First-principles data

According to PET-OMAD-S (machine-learned potential), HfSnC2O8 (I-4m2, No. 119) (pressurized to 1.5 GPa) has a volume of 9.2 Å³/atom.

According to PBE+U, Eu2Mn5Al12 (R-3m, No. 166) has a largest spin moment on one atom of 6.700 μB.

At the GGA-PBE level, ordered GeS0.25Se1.75 (C2, No. 5) ((010) biaxial strain, ε = +0.5%) shows a volume of 29.4 Å³/atom.

At the LDA (VWN) level, CoNi2Cu3 (Pmmm, No. 47) shows a theoretical band gap of 0.00 eV.

According to rigid-ion Morse (force field), ZrSiO4 (Cmmm, No. 65) (remark: without LO-TO splitting) has a highest zone-center phonon of 978 cm-1. Experimentally, ZrSiO4 (zircon, tetragonal, I41/amd) has a highest zone-centre phonon of 1008 cm⁻¹ (Raman spectroscopy).

According to r2SCAN meta-GGA, SrO2 (I4/mmm, No. 139) has a lattice constant a of 3.538 Å, a lattice constant c of 6.674 Å, a density of 4.755 g/cm³ and a mean distance to the nearest neighbour of 1.857 Å. Experimentally, SrO2 (I4/mmm) has a = 3.56, c = 6.56 Å (C11 type) and a density of 4.78 g/cm³.

At the GGA-PBE level, Hf2TiN3 (C2/m) shows a shortest distance from Hf to its first shell of neighbours of 2.197 Å and a longest distance from Hf to its first shell of neighbours of 2.296 Å.

According to rigid-ion Morse (force field), MgZnGe2O6 (R3) (-1% biaxial strain in the (0001) plane) has a volume of 9.7 Å³/atom.